Simulation summary

| compound | symmetry | case | lab value | theory | remark | workfunction [eV] |
|---|---|---|---|---|---|---|
| dhcp Co | - | (0001) surface, d_slab = 10.1 Å | Co (hcp, P63/mmc): work function 5.1 eV ((0001) face, 300 K, photoemission) | GGA-PBE | - | 4.95 |
| graphite (C) | P6₃/mmc, no. 194 | ultrathin sheet, 3-layer stack | C (graphene, P63/mmc): work function 4.5 eV (monolayer, UPS) | revTPSS | doubtful | 4.21 |
| tetragonal InGaBi₂ | P4̄m2, no. 115 | (001) surface, d_slab = 4.7 Å | - | PBE+D4 | doubtful: the k-mesh, or the interpolation on it, may be too coarse | 4.45 |
| orthorhombic TiCrH | Amm2, no. 38 | (010) surface, d_slab = 4.8 Å | - | PW91 | doubtful | 3.54 |
| Ta2N | I41/amd | (110) surface, 7.7 Å film | - | optB86b-vdW | - | 3.92 |
| trigonal Zr₂VN₃ | P3̄m1, no. 164 | (101̄0) surface, d_slab = 10.9 Å | - | GGA-PBE | doubtful | 2.86 |
| trigonal TaMoCN | P3m1, no. 156 | (112̄0) surface, d_slab = 8.7 Å | - | GGA-PBEsol | - | 3.98 |
| tetragonal NbP | I4₁md, no. 109 | (110) surface, d_slab = 4.7 Å | - | PBEsol0 | - | 4.78 |
| monoclinic IrAl₃ | C2/m, no. 12 | (010) surface, d_slab = 8.7 Å | - | DFT-LDA | - | 4.30 |
| rhombohedral RuFeCl₆ | R3, no. 146 | ultrathin sheet, 2-layer stack | - | rev-vdW-DF2 | doubtful | 6.50 |
| In₂PSb | - | (112̄0) thin film, about 8 Å thick, orientation given in the ordered crystal's axes, with nitrogen in place of the outermost phosphorus | - | GGA-PBE | doubtful | 4.28 |
| WMoSi₄ | - | (100) thin film, film thickness ca. 8 Å, Miller indices {001} referred to the underlying tetragonal lattice | - | SCAN | doubtful | 4.69 |